1. Ag2LiRb3Sb2 (space group #6): DFT-HSE06 computed electronic band gap 1.4 eV
2. CdK2O4Pb (space group #10), neutral K vacancy (site 2 of 2), 32-atom supercell, elemental reference states: DFT-r2SCAN E_f 3.5 eV
3. Ca4HgMnO6 (space group #12): PBEsol+DMFT highest long-lived on-site d-electron moment in the paramagnetic (PM) phase 4.840 μ_B, largest instantaneous d-shell magnetic moment 4.856 μ_B
4. Rb2Co2NiS4 (space group Fmmm): DFT-HSE06 largest on-site spin moment 1.057 μ_B
5. O7Sn2Sr3 (space group #63): DFT-r2SCAN a-axis length 20.54 angstrom, unit cell dimension b 5.798 angstrom, lattice parameter c 5.722 angstrom; vs experiment: a = 20.688, b = 5.736, c = 5.71 Å (diffraction, on the paper's own axes)
6. BeTe3Zn2 (space group #44): DFT-PBEsol E_form -0.4 eV atom⁻¹
7. As2B8BiP2Sb3 (space group #6): DFT-HSE06 mixing energy relative to B4PAsSb2 and B4PAsBi2 in the R3m structure 1.183 meV per atom
8. FeIr4Zn, (110)-cut slab, t ≈ 8 Å, outermost Fe atoms replaced with Mn: DFT-HSE06 magnetization M 0.5 μB/atom
9. Hf2NbCr2C5 (space group R3m), neutral Nb vacancy, 40-atom cell, from the pure elements: DFT-PBEsol E_f 6.2 eV
10. AuTa4, (001)-cut slab, ~11 Å slab cut parallel to the {110} planes of the cubic parent structure: DFT-r2SCAN work function Φ 4.9 eV
11. AgCl6Li2Mn (space group #1): PBEsol+DMFT highest long-lived on-site d-electron moment in the paramagnetic (PM) phase 4.179 μ_B, largest instantaneous d-shell magnetic moment 4.263 μ_B
12. YAuCuSi2, (100) film, about 10 Å thick, with Cd for the outermost Au: DFT-HSE06 computed electronic band gap 0.0 eV